{"compound": "YFe7Al5", "space_group": "Imm2", "method": "DFT (r2SCAN)", "average volume per atom [Å3/atom]": 14}
{"compound": "Mn2IrPd", "space_group": "P4/mmm", "method": "DFT (PBE)", "maximum local moment m_max [μ_B]": 3.60, "saturation magnetization [T]": 0.00, "Fermi-level spin polarization magnitude [%]": 0.0, "energy of the lowest non-ferromagnetic order relative to the ferromagnetic state [meV per magnetic atom]": -129}
{"compound": "Ir2B3", "space_group": "P63/mmc", "system": "ISPIN = 1", "method": "DFT (r2SCAN)", "ΔEf [eV/atom]": -0.2}
{"compound": "BeCN2", "space_group": "I-4m2", "method": "DFT (r2SCAN)", "optical dielectric constant calculated with r2SCAN": 3.51}
{"compound": "MgScTe2", "space_group": "R3m", "method": "DFT (r2SCAN)", "remark": "the magnetic order is undecided", "maximum local moment m_max [μ_B]": 0.50, "saturation magnetization [T]": 0.10, "Fermi-level spin polarization magnitude [%]": 35, "energy of the lowest non-ferromagnetic order relative to the ferromagnetic state [meV per magnetic atom]": 4}
{"compound": "(HClO)2(Cl2)", "space_group": "P21/c", "method": "r²SCAN+D4", "crystallographic density Dx [g cm⁻³]": 1.82}
{"compound": "LiSc2Rh5B2", "space_group": "P4/mmm", "method": "DFT (r2SCAN)", "ΔEf [eV/atom]": -0.7}
{"compound": "CuScS2", "space_group": "R3m", "method": "DFT (r2SCAN)", "ΔEf [eV/atom]": -1.4}
{"compound": "CrThI4Br2", "space_group": "Immm", "method": "r²SCAN+U", "maximum local moment m_max [μ_B]": 3.76, "saturation magnetization [T]": 0.00, "energy of the lowest non-ferromagnetic order relative to the ferromagnetic state [meV per magnetic atom]": -1}
{"compound": "LaCrGe3", "space_group": "P63/mmc", "expt.": "saturation moment per atom = 0.25 μB (hexagonal)", "method": "DFT (PBE)", "magnetic moment per atom [Bohr magnetons per atom]": 0.3}
{"compound": "Rb2BiTaO6", "space_group": "R-3m", "method": "hybrid DFT (HSE06)", "calculated smallest direct band-gap energy Eg,dir [eV]": 0.72}
{"compound": "Rh2FeSi", "space_group": "I4/mmm", "method": "DFT (r2SCAN)", "average volume per atom [Å3/atom]": 13}
{"compound": "Cu2Pd3F10", "space_group": "P21/c", "method": "hybrid DFT (HSE06)", "calculated smallest direct band-gap energy Eg,dir [eV]": 3.47}
{"compound": "Ca", "space_group": "P4132", "expt.": "Ca (Fm-3m): volume = 43.93 Å³/atom (298 K, diffraction)", "method": "DFT (r2SCAN)", "average volume per atom [Å3/atom]": 44}
{"compound": "BiThGeTaO8", "space_group": "I-4", "method": "hybrid DFT (HSE06)", "ΔEf [eV/atom]": -2.5}
{"compound": "cubic TlMnCl3", "method": "hybrid DFT (HSE06)", "calculated smallest direct band-gap energy Eg,dir [eV]": 5.14}
{"compound": "Rb2MgSe2", "space_group": "Ibam", "method": "r²SCAN+rVV10", "crystallographic density Dx [g cm⁻³]": 3.54, "energy relative to competing phases [meV per atom]": -34, "cohesive energy Ec [eV/atom]": 3.24}
{"compound": "NiPd2F6", "space_group": "P312", "method": "r²SCAN+U", "crystallographic density Dx [g cm⁻³]": 5.56, "energy relative to competing phases [meV per atom]": 27}
{"compound": "Li2MgF4", "space_group": "P4122", "method": "DFT (r2SCAN)", "average volume per atom [Å3/atom]": 10}
{"compound": "Ba3Mn2Fe2O8", "space_group": "P1", "method": "DFT (r2SCAN)", "average volume per atom [Å3/atom]": 17}
{"compound": "RhPdCd2", "space_group": "Fm-3m", "method": "DFT (r2SCAN)", "crystallographic density Dx [g cm⁻³]": 10.91, "cohesive energy Ec [eV/atom]": 3.24, "electronic DOS g(EF) [per eV per atom]": 0.18}
{"compound": "KBa2InS4", "space_group": "Cmc21", "method": "r²SCAN+rVV10", "ΔEf [eV/atom]": -1.8}
{"compound": "AgCu3SiS4", "space_group": "P-43m", "method": "DFT (PBE)", "magnetic moment per atom [Bohr magnetons per atom]": 0.0}
{"compound": "BaNiTiSeS2", "space_group": "Cmcm", "system": "ISPIN = 1", "method": "DFT (r2SCAN)", "calculated energy gap [eV]": 0.0}